First-principles data

Calculations on HgBiS2 (P3m1) with r2SCAN+rVV10 yield a DOS within ~0.2 eV of E_F of 0.408 states/eV per atom and a mean Fermi speed of 4.456 10⁵ m/s.

With SCAN, we obtain for Ta3W3N4 (P4mm) a DOS within ~0.2 eV of E_F of 0.269 states/eV per atom.

Calculations on hexagonal close-packed Nb with PBEsol yield a DOS within ~0.2 eV of E_F of 1.333 states/eV per atom and a mean Fermi speed of 5.076 10⁵ m/s.

With PBEsol, we obtain for Ru6Ge2Si (P-6) (on the lattice of Pd6Ge2Si) a DOS within ~0.2 eV of E_F of 1.430 states/eV per atom, a spin polarisation near the Fermi level of -16.17 % and a highest spin moment of any atom of 0.323 Bohr magnetons.

Calculations on ZrSiCSn (Pmm2) (on the lattice of GeSiCSn) with r2SCAN yield a DOS within ~0.2 eV of E_F of 0.590 states/eV per atom and a mean Fermi speed of 3.611 10⁵ m/s.

Calculations on HfNbCN (P3m1) with PBE yield a DOS within ~0.2 eV of E_F of 0.172 states/eV per atom and a mean Fermi speed of 4.933 10⁵ m/s.

Calculations on PtNiCu2Al4 (Pmmm) with LDA yield a DOS within ~0.2 eV of E_F of 0.239 states/eV per atom.

As measured, SrCoO2.5 (Ima2) has an ordered moment of 3.12 μB (for Co, give or take 0.13, the larger of two, on the octahedral site, at 10 K, by neutron diffraction, on a powder). Calculations on Sr2Co2O5 (P4/mmm) (spins ferromagnetic) with PBEsol yield a DOS within ~0.2 eV of E_F of 0.627 states/eV per atom, a spin polarisation near the Fermi level of -87.50 % and a highest spin moment of any atom of 2.172 Bohr magnetons.

With LDA, we obtain for a nanosheet of ordered ReS0.5Se1.5 (on the lattice of W2SSe3) a DOS within ~0.2 eV of E_F of 0.348 states/eV per atom.

With LDA, we obtain for AuAlNI (R3m) (remark: doubtful: it relaxed to a cell whose proportions differ from the given one's by over 8%) a DOS within ~0.2 eV of E_F of 0.411 states/eV per atom and a mean Fermi speed of 5.519 10⁵ m/s.

Calculations on ordered Ta0.5Nb0.5O2 (Cmmm) with PBE yield a DOS within ~0.2 eV of E_F of 0.470 states/eV per atom.

With PBE, we obtain for TaGe2 (I4/mmm) a DOS within ~0.2 eV of E_F of 0.285 states/eV per atom and a mean Fermi speed of 7.740 10⁵ m/s.

Calculations on MgLiSn (F-43m) (+1% uniaxial strain along [111]) with SCAN yield a DOS within ~0.2 eV of E_F of 0.409 states/eV per atom, a mean Fermi speed of 8.794 10⁵ m/s, a ΔE vs. the undeformed cell of 0.295 meV/atom and an axial stress under uniaxial loading (tensile positive) of 0.482 GPa.

With PBEsol, we obtain for InNbO2 (R-3m) (remark: doubtful) a DOS within ~0.2 eV of E_F of 0.480 states/eV per atom.

With PBEsol, we obtain for Pt3S2Se4 (P3m1) (+1.5% biaxial strain in the (0001) plane) (remark: doubtful) a DOS within ~0.2 eV of E_F of 0.210 states/eV per atom.

With r2SCAN, we obtain for NiZrP2 (P4/nmm) a DOS within ~0.2 eV of E_F of 0.362 states/eV per atom, a VRH shear modulus G of 83.83 GPa, a Hill-averaged Young's modulus of 214.4 GPa, an elastic stiffness c11 of 275.9 GPa, an elastic stiffness c12 of 92.29 GPa and an elastic stiffness c13 of 114.9 GPa.

With r2SCAN, we obtain for Mo2NiAl (Fm-3m) (at 6 GPa) a DOS within ~0.2 eV of E_F of 0.748 states/eV per atom and a mean Fermi speed of 3.649 10⁵ m/s.

With PBE, we obtain for Ti3Co3Ge2Si (P-6) (-1% biaxial strain in the (0001) plane) a DOS within ~0.2 eV of E_F of 0.718 states/eV per atom, a ΔE vs. the undeformed cell of 2.202 meV/atom and a mean biaxial stress (tension positive) of -2.768 GPa.

With PBEsol, we obtain for Nb3Sb (Pm-3n) (+1% biaxial strain in the (111) plane) a DOS within ~0.2 eV of E_F of 0.595 states/eV per atom, a ΔE vs. the undeformed cell of 3.210 meV/atom and a mean biaxial stress (tension positive) of 2.829 GPa.

With PBEsol, we obtain for AgCu5Sn2 (Pm) (+2% biaxial strain in the (010) plane) a DOS within ~0.2 eV of E_F of 0.282 states/eV per atom, a ΔE vs. the undeformed cell of 4.152 meV/atom and a mean biaxial stress (tension positive) of 2.417 GPa.

With LDA, we obtain for NbMoS3Se (P3m1) (at 6 GPa) a DOS within ~0.2 eV of E_F of 0.419 states/eV per atom.

With PBEsol, we obtain for ThGe2 (I41/amd) (-2.25% biaxial strain in the (001) plane, other dimensions held) a DOS within ~0.2 eV of E_F of 0.506 states/eV per atom, a ΔE vs. the undeformed cell of 16.15 meV/atom and a mean biaxial stress (tension positive) of -5.586 GPa.

Calculations on MnFeNi6 (P4/mmm) (+3.6% uniaxial strain along [001]) with PBEsol yield a DOS within ~0.2 eV of E_F of 0.743 states/eV per atom, a spin polarisation near the Fermi level of -44.12 % and a highest spin moment of any atom of 3.234 Bohr magnetons.

With WC, we obtain for LaRu2As2 (I4/mmm) a DOS within ~0.2 eV of E_F of 0.537 states/eV per atom.

With PBE, we obtain for Na2ScBiSb (P4/nmm) (+2.4% biaxial strain in the (001) plane, other dimensions held) a DOS within ~0.2 eV of E_F of 0.840 states/eV per atom.

With PBEsol, we obtain for a nanosheet of MnFeSSe (+2.4% uniaxial strain in its plane, at right angles to a shortest lattice vector, other dimensions held) (remark: doubtful) a DOS within ~0.2 eV of E_F of 0.539 states/eV per atom, a spin polarisation near the Fermi level of 14.05 %, a highest spin moment of any atom of 2.523 Bohr magnetons, a ΔE vs. the undeformed cell of 1.205 meV/atom and a uniaxial membrane stress (negative in compression) of 0.571 N/m.

Calculations on ordered Na0.5Li0.5MoO2 (C2/m) (-0.8% biaxial strain in the (100) plane) with PBE (remark: doubtful) yield a DOS within ~0.2 eV of E_F of 0.110 states/eV per atom.

Calculations on Cu3PSb (P-6m2) (at 10 GPa) with revPBE+D3(BJ) yield a DOS within ~0.2 eV of E_F of 0.631 states/eV per atom.

Calculations on TiNbCo6 (P4/mmm) (-0.75% biaxial strain in the (001) plane) with PBEsol yield a DOS within ~0.2 eV of E_F of 1.117 states/eV per atom, a ΔE vs. the undeformed cell of 1.513 meV/atom and a mean biaxial stress (tension positive) of -2.673 GPa.

Calculations on TiMoN2 (P-3m1) (+1.5% biaxial strain in the (0001) plane) with LDA (remark: doubtful) yield a DOS within ~0.2 eV of E_F of 0.300 states/eV per atom.

With LDA, we obtain for hcp Re (at 10 GPa) a DOS within ~0.2 eV of E_F of 0.812 states/eV per atom and a mean Fermi speed of 5.940 10⁵ m/s.

With SCAN, we obtain for Sc6NiTe2 (P-62m) a DOS within ~0.2 eV of E_F of 1.142 states/eV per atom.